[DFT (r2SCAN)] VTc2Si (space group #225): volume per atom = 13 Å^3/atom
[DFT (r2SCAN)] ordered Hf0.5Zr0.5TiP (space group #107): volume per atom = 16 Å^3/atom
[DFT (r2SCAN)] V4Ru5Zn (space group #123): volume per atom = 13 Å^3/atom
[DFT (r2SCAN)] Li2Mg2Ge5O13 (space group #2): volume per atom = 12 Å^3/atom
[hybrid DFT (HSE06)] mullite-type Bi2Ga4O9: volume per atom = 13 Å^3/atom [measured: volume 11.52 Å³/atom (293 K, diffraction)]
[r2SCAN+rVV10] CaYSi2 (space group #38): volume per atom = 22 Å^3/atom
[DFT (r2SCAN)] Ti6InBi (space group #38): volume per atom = 19 Å^3/atom
[r2SCANh] Zn3SeS2 (space group #9): volume per atom = 21 Å^3/atom
[DFT (r2SCAN)] PtTe (space group #131): volume per atom = 27 Å^3/atom [measured: PtTe (P63/mmc): volume 19.93 Å³/atom (diffraction)]
[DFT (r2SCAN)] Aurivillius-phase barium bismuth tantalate (space group #139): volume per atom = 14 Å^3/atom [measured: volume 14.09 Å³/atom (diffraction)]
[DFT (r2SCAN)] Ti4Re3Al (space group #47): volume per atom = 15 Å^3/atom
[r2SCAN+rVV10] K2ZnSnTe4 (space group #121): volume per atom = 33 Å^3/atom